DFT results

Crystal, Symmetry, Case, Method, Remark, Result, measured
stannite Cu2HgGeS4, I-42m, -, r2SCAN50+SOC, -, computed energy band gap 3.68 eV, "Cu2HgGeS4 (high-temperature orthorhombic, Pmn21): band gap = 1.6 eV"
Mg3Y6Cu2Ni, Cmmm, (010) plane strained biaxially by +0.5%, HSE06, -, density of states within about 0.4 eV of the Fermi energy 0.561 states/eV per atom, -
Sc2CoIn, P4/mmm, (100) plane strained biaxially by -1%, WC, -, net magnetization 0.18 μB/atom, -
Ga4Al2As5Sb, P3m1, -, HSE06, -, C13 29.40 GPa; C33 154.9 GPa; C44 34.74 GPa; ν (Hill average) 0.242; empirical-model Hv 6.429 GPa; longitudinal sound speed in the polycrystalline material 5.114 km s⁻¹, -
IrCu3, P-6m2, -, LDA, -, ΔEf 0.10 eV/atom, -
PbCd2SeS2, Cm, -, rev-vdW-DF2, doubtful: the cell and its end members may not have kept one structure, formation energy referenced to the Imm2 phases of PbCd2S3 and PbCd2Se3 -1.800 meV per atom, -
CaPdSiN, P4/nmm, -, PBEsol, "doubtful: the k-mesh, or the interpolation on it, may be too coarse", density of states within about 0.2 eV of the Fermi energy 0.166 states/eV per atom, -
ScC3O6H3, R3m, -, MACE-MPA-0 (machine-learned potential), -, ΔEf -1.51 eV/atom, -
Na2CuTaS4, I-42m, -, PBEsol, -, volume per atom 23.4 Å³/atom, -
TiPd3Au2, Cmmm, -, HSE12, -, softest optical mode frequency at q = 0 (negative if unstable) 82.40 1/cm, -
SrSnO2, Pmmn, -, WC, doubtful, direction-averaged hole mass mh (harmonic mean) 1.815 m_0, -
Al2AsSb, R3m, +0.5% [11-20] uniaxial strain, r2SCAN, -, lattice constant a 4.193 Å; c-axis length 20.58 Å; D_calc 3.973 g/cm³; avg. NN distance rNN 2.519 Å; shortest As–neighbor distance in the first coordination shell 2.465 Å; d_max from As to its first coordination shell 2.537 Å, -
KAuSeS, Pmc2_1, -, PBEsol, -, total (electronic + ionic) dielectric constant 10.6, -
CsErS2, R-3m, (0001) plane strained biaxially by -2.4%, r2SCAN, -, softest optical mode frequency at q = 0 (negative if unstable) 57.65 1/cm, -
SrZn2GaSi, I4mm, -, HSE06, without LO-TO splitting, highest phonon wavenumber at q = 0 (without LO–TO splitting) 313 1/cm, -
rock-salt InAs, Fm-3m, "-4.5% uniaxial strain along [110], other dimensions held", HISS, without LO-TO splitting, highest phonon wavenumber at q = 0 (without LO–TO splitting) 148 1/cm, "unstrained InAs (F-43m): highest zone-centre phonon = 217 cm⁻¹ (at room temperature, by Raman scattering)"
B2AsSb, R3m, -, r2SCAN, without LO-TO splitting, highest phonon wavenumber at q = 0 (without LO–TO splitting) 676 1/cm, -
L12 Pt3Sn, Pm-3m, (001) plane strained biaxially by +2%, rev-vdW-DF2, -, softest optical mode frequency at q = 0 (negative if unstable) 67.39 1/cm, -
GaAl2B2As5, R3m, -, PET-MAD-S 1.6 (machine-learned potential), -, "softest optical mode frequency at q = 0 (negative if unstable) 57.45 1/cm; lattice thermal conductivity at 300 K, averaged over x, y and z 37.08 W m⁻¹ K⁻¹; κL perpendicular to c at 300 K 43.43 W m⁻¹ K⁻¹; average lattice thermal conductivity of the isotopically pure crystal at 300 K 37.67 W m⁻¹ K⁻¹", -
YNi2SiP, Fmm2, -, PBEsol, -, computed energy band gap 0.00 eV, -
Mg2Pd3Sn2, R3m, -, r2SCAN+D3(BJ), -, volume per atom 18.1 Å³/atom, -
Ta3Au, Cmmm, -, PBEsol, -, bulk resistivity at room temperature 19.9 μΩ·cm, -
CuHg2AlSe4, I-42m, -, HISS, -, computed energy band gap 1.37 eV, -
CaZnAsF, P4/nmm, -, HLE17, -, me* 0.27 m_0, -
ScSbTi4O11, Cm, -, optPBE-vdW, -, direction-averaged hole mass mh (harmonic mean) 1.884 m_0, -
SnPbHgO2Cl2, Cm, -, PBEsol, -, volume per atom 21.2 Å³/atom, -
Ga3AlN3As, Pm, -, WC, -, density of states within about 0.2 eV of the Fermi energy 0.053 states/eV per atom, -
PdIn2, I4/mcm, -, LDA, doubtful, density of states within about 0.2 eV of the Fermi energy 0.368 states/eV per atom, -
Ba2Hg3Ga, Pmm2, at the lattice parameters of Ba2Ag3Ga, PBEsol, -, softest optical mode frequency at q = 0 (negative if unstable) 46.87 1/cm, -
BeZn4SeTe4, Imm2, (100) plane strained biaxially by +0.5%, PBEsol, without LO-TO splitting, highest phonon wavenumber at q = 0 (without LO–TO splitting) 465 1/cm, -
MgY2F8, C2/m, -, HSE06+BSE, -, EB of the lowest-lying direct exciton 2.273 eV; first bright exciton energy EX 7.644 eV; index of refraction n at a wavelength of 589 nm accounting for electron-hole attraction 1.585, -
In2Al3As3P2, Imm2, at 2 GPa, r2SCAN+D3(BJ), -, computed minimum direct energy gap 1.596 eV, -